Formula & Case & Method & Mean atomic volume [Å3/atom] & observed \\
\hline
Si & pressurized to 3 GPa & PET-MAD-S 1.6 (machine-learned potential) & 19.5 & Si (Fd-3m) at ambient pressure: volume 20.02 Å³/atom (298 K, diffraction) \\